We ran r2SCANh on LaNF2 (Immm, orthorhombic) (remark: without LO-TO splitting) and found that its top optical phonon is 1554 cm⁻¹.
When the (110) surface plane of IrScLiSb (F-43m, cubic) is calculated with DFT-r2SCAN, the work function is 2.59 eV.
When IrNa3B (P1, triclinic) is calculated with DFT-r2SCAN, the density is 3.86 g/cm³, the energy above competing phases is 112 meV/atom, the cohesive energy is 3.39 eV/atom and the states at Fermi level is 0.34 per eV per atom.
When strontium tungstate (P21/c, monoclinic) is calculated with DFT-r2SCAN, the electronic permittivity by r2SCAN is 3.12.
We ran r2SCAN+rVV10 on SnBe2Cs4GeTe8 (F222, orthorhombic) and found that its energy of formation is -0.71 eV per atom.
When Ag2TiO3 (C2/c) is calculated with r2SCAN+U, the energy of formation is -1.74 eV per atom.
We ran r2SCAN+rVV10 on the (102) surface of Zn2NI (Pbca) and found that its ionization potential is 5.50 eV.
We ran strained cells' levels (r2SCAN, without spin-orbit coupling) on AuCu8Ag3O6 (P-1, triclinic) and found that its electrons' deformation potential is 4.2 eV.
We ran DFT-r2SCAN on GaNb2N (P63/mmc, hexagonal) and found that its shear modulus is 110 GPa and its Young's modulus is 282 GPa.
When GaAgRb2As2 (Ibam, orthorhombic) is calculated with r2SCAN+rVV10, the volume is 26.8 Å³ per atom.
We ran r2SCAN+rVV10 on Al3YN4 (Cm, monoclinic) and found that its density is 3.86 g/cm³, its energy above competing phases is 282 meV/atom and its cohesive energy is 5.83 eV/atom.
We ran DFT-HSE06 on GaSe (P-6m2) and found that its calculated band gap is 1.60 eV. Experimentally, it has a band gap of 1.91 eV (spectroscopic ellipsometry).